Computed values

We ran PBE+D3(BJ) on trigonal iridium ditelluride ([11-20] axis strained uniaxially by +1.5%) and found that its length of lattice vector a is 3.931 Å, its c is 5.271 Å, its crystal density is 10.42 g/cc, its avg. NN distance rNN is 2.658 Å, its shortest Ir nearest-neighbour distance is 2.658 Å and its d_max from Ir to its first coordination shell is 2.661 Å. Measurements on unstrained IrTe2 (CdI2 type, P-3m1) find a = 3.93, c = 5.393 Å. Measurements on unstrained IrTe2 (P-3m1) find a density of 10.3 g/cm³ (X-ray density).
When Cd7Sn (P4/mmm) (+3% shear strain between [001] and [100]) is calculated with LDA, the D(E) averaged from about 0.2 eV below to about 0.2 eV above EF is 0.330 states/eV per atom and the shear stress is -0.120 GPa.
We ran PBEsol on Li2AgF6 (P42/mnm) and found that its calculated energy gap is 0.00 eV.
We ran HSE06@PBE on CdAl2Te4 (I-4) (under an applied pressure of 4 GPa) and found that its calculated energy gap is 1.97 eV.
When NbW3CN3 (Cm) (+1.5% biaxial strain in the (001) plane) is calculated with PBE, the d_max from Nb to its first coordination shell is 2.246 Å and the lattice strain Δd/d0 of the (001) planes is -0.855 %.
We ran r²SCAN on SnGeSe2 (R-3m) (+0.5% biaxial strain in the (0001) plane) and found that its energy difference ΔE with respect to the unstrained lattice is 0.356 meV per atom and its ⟨σ∥⟩ (tension positive) is 0.461 GPa.
We ran LDA (VWN) on EuCo2Si2 (I4/mmm) ((001) biaxial strain, ε = -3%) and found that its highest spin magnetic moment among all atomic sites is 6.537 μB.
When AuSn8Sb (C222) is calculated with PET-OMAD-S (machine-learned potential), the volume per atom is 26.6 A^3/atom.
When Y2MnFeO6 (P21/c) is calculated with PBE+U, the net magnetization is 0.10 μB/atom.
When VSbO5 (Amm2) (strained +2.25% in shear between [001] and [010]) is calculated with PBE, the energy difference ΔE with respect to the unstrained lattice is 0.118 meV per atom and the shear stress is 0.447 GPa.
We ran PBEsol on carbon dioxide (P6222) (under an applied pressure of 12 GPa) and found that its volume per atom is 7.7 A^3/atom. Experiment gives CO2 (Pa-3) at ambient pressure a volume of 14.82 Å³/atom (150 K, diffraction).
When SrCaTi2O6 (Cmcm) is calculated with RPBE (remark: doubtful: it includes the strain energy of another functional's geometry), the enthalpy of formation is -2.91 eV/atom.
When Fe7Co (Im-3m) is calculated with WC, the D(E) averaged from about 0.2 eV below to about 0.2 eV above EF is 0.891 states/eV per atom, the spin polarization near the Fermi level is 31.75 % and the highest spin magnetic moment among all atomic sites is 2.267 μB.
When ordered Ga0.5Al0.5N (P3m1) ([1-100] axis strained uniaxially by -1.5%) is calculated with MACE-MPA-0 (machine-learned potential), the volume per atom is 11.1 A^3/atom.
We ran r²SCAN on pyrochlore Y2Ge2O7 (Fd-3m) (-1.2% uniaxial strain along [111]) (remark: doubtful) and found that its hole eff. mass (directional harmonic avg.) is 1.569 m_e.
When TiO2-II (Pbcn) (-1.2% biaxial strain in the (010) plane) is calculated with PBEsol, the length of lattice vector a is 4.487 Å, the length of lattice vector b is 5.568 Å, the c is 4.827 Å, the crystal density is 4.399 g/cc, the avg. NN distance rNN is 1.863 Å and the shortest Ti nearest-neighbour distance is 1.863 Å. When TiO2 (Pbcn) is measured, a = 4.531, b = 5.501, c = 4.906 Å (powder, on the paper's own axes). When unstrained TiO2 (TiO2 II (α-PbO2 type), Pbcn) is measured, the density is 4.329 g/cm³.